Computed values

Calculations on rhombohedral barium titanate with PBEsol (remark: doubtful) yield an effective mass of electrons of 0.91 m_0. As measured, BaTiO3 (phase not stated) has an electron mass of 10 m_e (smallest effective mass, slightly oxygen-deficient).
With PBE, we obtain for ordered W0.75Mo0.25O3 (space group P4) (ε_biax = -1% in the (001) plane) a mean atomic volume of 14.0 A^3/atom.
With r2SCAN, we obtain for Sn2GeSi3N8 (space group Pm) (remark: doubtful) an orientationally averaged effective hole mass (harmonic average) of 1.570 m_0.
With GW (G0W0@PBEsol), we obtain for rhombohedral cesium germanium bromide (space group R3m) a calculated band gap Eg of 1.07 eV.
Calculations on KCo2Al9 (space group P6/mmm) with MACE-MPA-0 (machine-learned potential) yield a GH of 44.46 GPa, a Hill-averaged Young's modulus of 110.4 GPa, an elastic stiffness c11 of 121.3 GPa, an elastic stiffness c12 of 50.32 GPa, an elastic stiffness c13 of 42.77 GPa and an elastic stiffness c33 of 127.1 GPa.
Calculations on PtNi2 (space group I4/mmm) (lattice fixed to that of FeNi2) with LAK yield a DOS near EF (about ±0.2 eV) of 0.950 states/eV per atom, an average Fermi velocity of 4.074 10⁵ m/s, a spin polarization around the Fermi energy of -70.55 % and a highest spin moment of any atom of 0.808 μ_B.
Calculations on otavite (CdCO3) (space group R-3c) (+3% biaxial strain in the (0001) plane) with PBEsol (remark: without LO-TO splitting) yield a highest-frequency Γ mode without LO–TO splitting of 1370 cm^-1. As measured, unstrained CdCO3 (R-3c) has a highest zone-centre phonon of 1393 cm⁻¹ (powder, Raman at ambient conditions).
Calculations on TiW3 (space group C2/m) (-1% uniaxial strain parallel to [010]) with r2SCAN yield a mean atomic volume of 15.9 A^3/atom.
With r2SCAN, we obtain for Al2Au (space group I4/mcm) (remark: doubtful: it includes the strain energy of another functional's geometry) an E_f of -0.18 eV per atom. Experiment gives Al2Au (α) a formation enthalpy of -126.4 kJ/mol.
With LDA, we obtain for alpha-GeSe (space group Pnma) a lowest zone-center optical phonon frequency (negative if imaginary) of 30.84 cm^-1.
Calculations on HfMoSi2C4 (space group P3m1) (ε_biax = -1% in the (0001) plane) with PET-OMat-S (machine-learned potential) yield a mean atomic volume of 12.3 A^3/atom.
With HSE06@PBE, we obtain for wurtzite MgTe (space group P63mc) (+0.75% biaxial strain in the (0001) plane) a calculated band gap Eg of 3.05 eV. As measured, unstrained MgTe (β, wurtzite, P63mc) has a band gap of 3.49 eV (direct).
Calculations on ordered CdSe0.75S0.25 (space group P-43m) with HSE06 yield a calculated smallest direct gap of 1.700 eV.
Calculations on Sr2HfTiO6 (space group P4/mmm) (+4.5% biaxial (110) strain at constant perpendicular cell length) with PBEsol (remark: doubtful) yield an orientationally averaged effective hole mass (harmonic average) of 1.359 m_0.
With WC, we obtain for magnesium germanium arsenide (space group I-42d) (lattice fixed to that of MgSiAs2) an elastic stiffness c13 of 64.84 GPa, an elastic stiffness c33 of 73.42 GPa, an elastic stiffness c44 of 36.61 GPa, a Poisson's ratio (Hill) of 0.360, a longitudinal wave velocity of the polycrystalline aggregate of 4.841 km/s and a vt (polycrystal) of 2.261 km/s.
Calculations on defect chalcopyrite cadmium aluminum selenide (space group I-4) (ε_biax = +1.6% in the (001) plane) with SevenNet-0 (machine-learned potential) yield a strain energy per atom of 1.568 meV atom⁻¹ and a mean in-plane stress σ∥ (positive = tensile) of 0.592 GPa.
With r2SCAN, we obtain for Sn2ZrGeS4Se4 (space group C2) an E_f of -0.61 eV per atom.
Calculations on Cr3Fe3Sn2 (space group P-6m2) with vdW-DF-C09 yield a magnetization M of 0.86 Bohr magnetons per atom.
With PET-OMAD-S (machine-learned potential), we obtain for In (space group I-43d) (-1% biaxial strain in the (001) plane) a mean atomic volume of 25.5 A^3/atom. In experiments on unstrained In (I4/mmm), the volume is 26.02 Å³/atom (diffraction).
With PBE, we obtain for IrCoNiSi6 (space group I4mm) (+1.5% biaxial strain in the (001) plane) a DOS near EF (about ±0.2 eV) of 0.285 states/eV per atom, a strain energy per atom of 2.734 meV atom⁻¹ and a mean in-plane stress σ∥ (positive = tensile) of 2.126 GPa.
With PBEsol, we obtain for SnSi2 (space group I4/mmm) a ρ of 5.163 g/cc, a mean nearest-neighbor separation of 2.684 Å, a unit-cell parameter a of 3.315 Å, a c-axis lattice parameter of 10.24 Å and a shortest Sn–X distance (X any atom) of 3.018 Å.
Calculations on TiGe3O8 (space group C2/m) (ε_biax = +1% in the (010) plane) with PBEsol yield an effective mass of electrons of 1.18 m_0.
With PET-OMat-S+D3(BJ) (machine-learned potential), we obtain for GaScO3 (space group R3c) a mean atomic volume of 10.8 A^3/atom.
With PBE, we obtain for MoHf2C3 (space group P63mc) (+3% uniaxial strain along [11-20]) a DOS near EF (about ±0.4 eV) of 0.646 states/eV per atom.
Calculations on Ce2CuS4 (space group I4/mmm) with PBEsol yield an E_f of -1.42 eV per atom.
With SevenNet-0 (machine-learned potential), we obtain for CrSi2-type tantalum digermanide (+0.5% uniaxial strain parallel to [0001]) a strain energy per atom of 0.259 meV atom⁻¹ and a uniaxial tensile stress (negative in compression) of 1.048 GPa.
Calculations on Zn3S2Te (space group I-4m2) with Stillinger-Weber (force field) (remark: without LO-TO splitting) yield a highest-frequency Γ mode without LO–TO splitting of 442 cm^-1.
Calculations on ScBiFe2O6 (space group R3) (ISPIN = 1) with vdW-DF-cx yield a mean atomic volume of 10.4 A^3/atom.
With r2SCAN, we obtain for CrTiCN (space group Cm) a DOS near EF (about ±0.4 eV) of 0.133 states/eV per atom and a highest spin moment of any atom of 2.454 μ_B.
With PBEsol, we obtain for La3FeAl2O9 (space group P4/mmm) (-2% biaxial strain in the (001) plane) a mean atomic volume of 10.5 A^3/atom.
With PET-OMAD-S (machine-learned potential), we obtain for an ultrathin sheet of tantalum disulfide (ε_biax = +2.4% in plane) a strain energy per atom of 14.89 meV atom⁻¹ and an avg. in-plane σ2D (tension > 0) of 3.031 N/m.
With r2SCAN, we obtain for PbSrZr2O6 (space group Fm-3m) a mean atomic volume of 14.3 A^3/atom.